Compound	Symmetry	Theory	Remark	Formation enthalpy [eV per atom]	observed
orthorhombic Hf2ZrSnO8 (hafnium zirconium tin oxide)	Pmm2	MACE-MPA-0 (machine-learned potential)	-	-3.12	-
Li2TaNbO6	R3	RPBE	-	-2.57	-
trigonal RuZr2N3 (ruthenium zirconium nitride)	P-3m1	SevenNet-l3i5 (machine-learned potential)	-	-0.92	-
rhombohedral Zr3VC2N2	R3m	r2SCAN meta-GGA	-	-1.33	-
SbAlPAs	R3m	PET-OMat-S (machine-learned potential)	-	-0.11	-
trigonal Cd6S4SeTe	P3m1	SevenNet-0 (machine-learned potential)	-	-0.59	-
tetragonal intermetallic TiMoRu3Co3	P4mm	BLYP	doubtful: it includes the strain energy of another functional's geometry	-0.07	-
tetragonal Sr2CrMoO8 (strontium chromium molybdenum oxide)	I-4m2	r2SCAN meta-GGA	doubtful	-2.63	-
cubic intermetallic LaPtCdCu	F-43m	SevenNet-l3i5 (machine-learned potential)	-	-0.53	-
hexagonal AuBiS2 (gold bismuth sulfide)	P-6m2	PET-OMAD-S (machine-learned potential)	-	-0.13	-
tetragonal Sr2AlNbO6 (strontium aluminum niobium oxide)	P4/mmm	SCAN	doubtful: it includes the strain energy of another functional's geometry	-3.25	-
ZrAu2	I4/mmm	DFT-LDA	doubtful: it includes the strain energy of another functional's geometry	-0.63	-
TiNbS3Se	P3m1	r2SCAN meta-GGA	doubtful: it includes the strain energy of another functional's geometry	-1.19	-
monoclinic Fe6GeO8	Cc	PBE+U	-	-1.25	-
monoclinic NaAgO4 (sodium silver oxide)	P2/m	PBE+D3(BJ)	doubtful: it includes the strain energy of another functional's geometry	-0.41	-
monoclinic ZrGe3Si2N8	Pm	PET-MAD-S 1.6 (machine-learned potential)	-	-0.72	-
trigonal TaMoN2 (tantalum molybdenum nitride)	P-3m1	DFT (PBE)	-	-0.68	-
trigonal ordered In0.125Ga0.875Sb	P3m1	DFT-LDA	-	-0.10	-
CdCaF4	Cmmm	PET-MAD-S 1.6 (machine-learned potential)	-	-3.32	-
monoclinic MnNiP2S6	C2	rev-vdW-DF2	-	-0.41	-
tetragonal intermetallic RuPdAl2	P4/mmm	DFT (PBEsol)	doubtful: it includes the strain energy of another functional's geometry	-0.84	-
orthorhombic Ba2ScNbO6 (barium scandium niobium oxide)	Pmm2	DFT (PBEsol)	-	-3.19	-
B2 IrAl	Pm-3m	r2SCAN+SOC	-	-1.04	formation enthalpy = -185 kJ/mol (give or take 0.018, by direct synthesis calorimetry)
cubic intermetallic Li2Sr	Fd-3m	DFT-LDA	-	0.01	-
rhombohedral In2Ga2AlN5 (indium gallium aluminum nitride)	R3m	SevenNet-0 (machine-learned potential)	-	-0.11	-
monoclinic KLiTa2O6 (potassium lithium tantalum oxide)	C2	SevenNet-0 (machine-learned potential)	-	-2.66	-
trigonal intermetallic PtCu2	P-3m1	SevenNet-l3i5 (machine-learned potential)	-	-0.10	-
cubic intermetallic LiIn2Sn	Fm-3m	rev-vdW-DF2	-	-0.09	-
cubic intermetallic FeCoNi2	F-43m	MACE-MPA-0 (machine-learned potential)	-	0.05	-
orthorhombic Zr3GeO8	Amm2	DFT (PBE)	doubtful: it includes the strain energy of another functional's geometry	-2.95	-
trigonal GeZn2O3	P3m1	r2SCAN meta-GGA	-	-1.24	-
Sn4PbGeTe6	C2/m	DFT (PBE)	doubtful: it includes the strain energy of another functional's geometry	-0.27	-